Computed values

Q: What does LDA give for trigonal In$_2$SSe (P$\bar{3}$m1, No. 164)?
A: The calculated bandgap energy is 0.3 eV.

Q: What does PBE0@PBE give for the (001) facet of tetragonal GeHfO$_4$ (I4$_1$/a, No. 88) (5.3-Å-thick slab)?
A: The calculated bandgap energy is 5.9 eV.

Q: What does r2SCAN give for the (100) surface of LaRhGe3 (I4mm) (8.9 Å film)?
A: The calculated bandgap energy is 0.0 eV.
Experiment gives bulk LaRhGe3 (I4mm) a band gap of 0 eV (a metal, no gap).

Task: estimate the LDA result for the (110) facet of rutile (O$_2$Ti) (6.4-Å-thick slab).
Answer: calculated bandgap energy 2.4 eV
In the lab, bulk O2Ti (rutile, P42/mnm) shows a band gap of 3.1 eV.

Q: What does HSE06@PBE give for the (001) facet of rock-salt OSr (Fm$\bar{3}$m, No. 225) (7.7-Å-thick slab)?
A: The calculated bandgap energy is 3.8 eV.
In experiments on bulk OSr (Fm-3m), the band gap is 5.7 eV.

Q: What does PBEsol give for the (001) facet of monoclinic Co$_6$Ru (C2/m, No. 12) (5.5-Å-thick slab)?
A: The calculated bandgap energy is 0.0 eV.

Task: estimate the HSE03 result for Sr2SeS (P4/mmm).
Answer: calculated bandgap energy 3.0 eV

Task: estimate the PBE result for a sheet of Sn2ZrPtS8.
Answer: calculated bandgap energy 1.1 eV

Task: estimate the HSE06@PBE result for a two-dimensional structure of monoclinic BiS$_3$Sb$_3$Te$_3$ (Cm, No. 8) (1-layer slab).
Answer: calculated bandgap energy 1.2 eV

Task: estimate the HSE06 result for rhombohedral SSeSn$_2$ (R$\bar{3}$m, No. 166) (remark: doubtful: the step to a band edge, which was taken from another method's bands, may not hold here).
Answer: calculated bandgap energy 0.3 eV

Task: estimate the r2SCAN result for orthorhombic IrSiTa (Pnma, No. 62).
Answer: calculated bandgap energy 0.0 eV

Task: estimate the PBE0@PBE result for the (11$\bar{2}$0) facet of trigonal AlBN$_2$ (P3m1, No. 156) (7.1-Å-thick slab).
Answer: calculated bandgap energy 4.0 eV

Task: estimate the SCAN result for the (001) facet of CsGaS$_2$-mC16 (13.8-Å-thick slab).
Answer: calculated bandgap energy 3.0 eV

Q: What does PBEsol give for the (110) facet of orthorhombic O$_5$Ta$_2$ (Cmmm, No. 65) (11.1-Å-thick slab)?
A: The calculated bandgap energy is 2.4 eV.
When O5Ta2 (phase not stated) is measured, the band gap is 4.0 eV (n-type).

Task: estimate the HSE06@PBE result for the (11$\bar{2}$0) facet of rhombohedral PbSeSnTe (R3m, No. 160) (4.4-Å-thick slab).
Answer: calculated bandgap energy 1.5 eV

Q: What does r2SCAN give for a two-dimensional structure of AlN?
A: The calculated bandgap energy is 3.5 eV.

Q: What does r2SCAN give for cubic MoRu (Pm$\bar{3}$m, No. 221)?
A: The calculated bandgap energy is 0.0 eV.
Experimentally, Mo0.5Ru0.5 (alloy) has a band gap of 0 eV (a metal, no gap).

Q: What does r2SCAN give for a two-dimensional structure of monoclinic Ge$_2$SSe (P2$_1$/m, No. 11) (4 ML)?
A: The calculated bandgap energy is 1.3 eV.
Measurements on bulk Ge2SSe (alloy, Pnma) find a band gap of 1.28 eV (optical absorption).

Q: What does r2SCAN give for a (110) film of ZrSi2 (about 7 Å thick, with Ta for the outermost Zr)?
A: The calculated bandgap energy is 0.0 eV.

Task: estimate the PBEsol result for the (110) facet of GaP (3.9-Å-thick slab).
Answer: calculated bandgap energy 1.8 eV
In experiments on bulk GaP (sphalerite, F-43m), the band gap is 2.24 eV (298 K).

Q: What does PBE+D3(BJ) give for a two-dimensional structure of rhombohedral Bi$_2$Te$_3$ (R$\bar{3}$m, No. 166) (2 ML)?
A: The calculated bandgap energy is 0.6 eV.
In the lab, Bi2Te3 (rhombohedral tetradymite, R-3m) shows a band gap of 0.14 eV (film, 10 layers, 300 K, ARPES).

Q: What does HSE06@PBE give for the (10$\bar{1}$0) facet of 4H-CSi (H-passivated thin film, t = 8.0 Å)?
A: The calculated bandgap energy is 3.8 eV.
Experiment gives bulk CSi (4H, P63mc) a band gap of 3.26 eV (below 5 K).

Task: estimate the PBEsol result for the (11-20) surface of Hf2Zr2CN3 (P-3m1) (4.7 Å film).
Answer: calculated bandgap energy 0.0 eV

Task: estimate the PBE result for the (11-20) surface of RuPdSi4 (R-3m) (6.0 Å film).
Answer: calculated bandgap energy 0.0 eV

Task: estimate the r2SCAN result for the (001) facet of cubic S$_2$Sn (Fd$\bar{3}$m, No. 227) (7.8-Å-thick slab).
Answer: calculated bandgap energy 1.4 eV
In the lab, bulk S2Sn (hexagonal, P-3m1) shows a band gap of 2.3 eV.

Task: estimate the rev-vdW-DF2 result for orthorhombic AsZn (Pbca, No. 61).
Answer: calculated bandgap energy 0.3 eV
In experiments on it, the band gap is 0.9 eV (diffuse reflectance).

Q: What does PBEsol give for rhombohedral MgO$_6$SiSnZn (R3, No. 146)?
A: The calculated bandgap energy is 2.8 eV.

Q: What does HSE06 give for the (11$\bar{2}$0) facet of trigonal AlAs$_2$In$_2$Sb (P3m1, No. 156) (8.7-Å-thick slab)?
A: The calculated bandgap energy is 1.6 eV.

Q: What does PBE give for orthorhombic Co$_2$FeNi (Pmm2, No. 25)?
A: The calculated bandgap energy is 0.0 eV.

Task: estimate the revPBE result for the (11$\bar{2}$0) facet of delafossite CuO$_2$Y (R$\bar{3}$m, No. 166) (7.0-Å-thick slab).
Answer: calculated bandgap energy 2.1 eV
Measurements on bulk CuO2Y (phase not stated) find an optical gap of 3.5 eV.

Task: estimate the PBE result for hexagonal C$_3$Mo$_2$W (P$\bar{6}$m2, No. 187).
Answer: calculated bandgap energy 0.0 eV

Task: estimate the PBE result for the (001) facet of monoclinic Fe$_3$Ni$_2$ (C2/m, No. 12) (5.5-Å-thick slab).
Answer: calculated bandgap energy 0.0 eV